Calculated properties

| crystal | space group | system | functional | remark | result | experimental value |
|---|---|---|---|---|---|---|
| Mg4S3Te | Cm, no. 8 | - | PBEsol | doubtful | hole mass (harmonic mean over directions) 0.602 m_e | - |
| InGaN2 | P-4m2, no. 115 | - | r²SCANh | - | theoretical smallest direct gap 1.322 eV | In0.5Ga0.5N (alloy, wurtzite, P63mc): band gap 1.75 eV (film, 295 K, optical absorption) |
| Nb5Pt3Si8 | Pm, no. 6 | - | rev-vdW-DF2 | - | volume 15.4 Å³/atom | - |
| Zr2TiPtSi4 | Pm, no. 6 | - | r2SCAN | doubtful: the average over energy may be far from the value at the Fermi level itself, and can even change the other way | density of states within about 0.2 eV of the Fermi level 0.413 states/eV per atom | - |
| Zr2Al3C4 | P63/mmc, no. 194 | applied [0001]–[11-20] shear of +4.5% | TPSS | - | density of states within about 0.4 eV of the Fermi level 0.112 states/eV per atom | - |
| ScPb2TaO6 | Pmm2, no. 25 | - | HSEsol | - | theoretical smallest direct gap 3.730 eV | - |
| RbLuAsI | R3m, no. 160 | at p = 1 GPa | PBEsol | - | lowest optical phonon at the zone centre (negative if imaginary) 62.73 cm⁻¹; mean electronic relative permittivity 6.497; long-wavelength refractive index (mean over directions) 2.549 | - |
| MnFePt2Ni4 | Pmm2, no. 25 | - | PBE | - | volume 12.6 Å³/atom | - |
| Ba3TaTi2O9 | P4/mmm, no. 123 | under uniaxial strain of +1% in the [110] direction | PBE | - | lattice constant a 4.083 Å; lattice constant c 12.26 Å; density 6.766 g/cm³; mean distance to the nearest neighbour 2.174 Å; shortest distance from Ba to its first shell of neighbours 2.795 Å; longest distance from Ba to its first shell of neighbours 2.993 Å | - |
| AsRuO3 | R3m, no. 160 | (0001)-plane biaxial strain: +0.8% | PBEsol | - | volume 12.8 Å³/atom | - |
| Hg2SSe | Cm, no. 8 | - | Stillinger-Weber (force field) | - | bulk modulus 59 GPa | - |
| WTi3S3Se5 | Pm, no. 6 | constrained to the WMo3S3Se5 lattice | PBE+D3(BJ) | - | density of states within about 0.4 eV of the Fermi level 0.519 states/eV per atom | - |
| CuSeO4 | Cmcm, no. 63 | - | HSE06 | - | net moment 0.17 μB/atom | - |
| InAlN2 | R3m | - | r2SCAN | - | lowest optical phonon at the zone centre (negative if imaginary) 146.7 cm⁻¹ | - |
| K2SeBr6 | Fm-3m, no. 225 | - | PBE+D3 | - | volume 32.3 Å³/atom | volume 30.91 Å³/atom (diffraction) |
| In4S5Se | C2, no. 5 | (010)-plane biaxial strain: +2.4% | PBE | doubtful: the gap is so narrow that the bands may be crossed or inverted | theoretical smallest direct gap 0.237 eV | - |
| RhPtAl2 | P4/mmm, no. 123 | - | r2SCAN | - | energy of formation -1.08 eV/atom | - |
| MgGa5P4 | R3m | - | PBE | - | energy of formation -0.28 eV/atom | - |
| Zn2NiO3 | P-3m1 | -3% biaxial strain in the (0001) plane | rigid-ion Morse (force field) | - | energy relative to the unstrained cell 21.85 meV/atom; mean in-plane stress, positive in tension -13.49 GPa | - |
| CdHgS2 | P-4m2, no. 115 | (001)-plane biaxial strain: -1.5% | PBEsol | - | theoretical band gap 0.16 eV | - |
| Mg3ZnO4 | Pm-3m | - | revTPSS | - | theoretical smallest direct gap 3.195 eV | - |
| w-BN | P63mc, no. 186 | (10-10)-plane biaxial strain: +1% | PET-OMat-S (machine-learned potential) | - | energy relative to the unstrained cell 3.540 meV/atom; mean in-plane stress, positive in tension 9.295 GPa | - |
| PbSiC2 | P3m1, no. 156 | (10-10)-plane biaxial strain: -1.5% | PET-OMat-S (machine-learned potential) | without LO-TO splitting | top optical phonon 800 cm-1 | - |
| W2MoSi6 | C2/m, no. 12 | under uniaxial strain of +2.4% in the [001] direction | SevenNet-l3i5 (machine-learned potential) | - | volume 13.7 Å³/atom | - |